Calculated properties

PET-OMAD-S (machine-learned potential) gives monoclinic ordered In0.4Al0.2Ga0.4As0.8Sb0.2 in Cm, monoclinic a volume of 26.0 Å³ per atom.

GGA-PBEsol predicts that Sr2PbHfO6 in Fm-3m has a volume of 14.4 Å³ per atom.

GFN1-xTB (tight binding) predicts that tetragonal ordered Si0.25Ge0.75 in P-4m2, tetragonal has a volume of 23.7 Å³ per atom.

GGA-PBEsol gives rhombohedral AlGaO3 in R3c, rhombohedral a volume of 9.1 Å³ per atom.

r²SCAN gives anti-CdI2-type dititanium oxide in P-3m1, trigonal a volume of 12.1 Å³ per atom.

PET-OMat-S (machine-learned potential) predicts that cubic ordered Rb0.25Na0.75 in Fm-3m, cubic has a volume of 48.5 Å³ per atom.

r²SCAN gives tetragonal Ga2AlP3 in I-4m2, tetragonal a volume of 20.4 Å³ per atom.

SevenNet-0 (machine-learned potential) gives rock-salt CaO in Fm-3m a volume of 14.2 Å³ per atom. In experiments on CaO (Fm-3m), the volume is 13.94 Å³/atom (298 K, diffraction).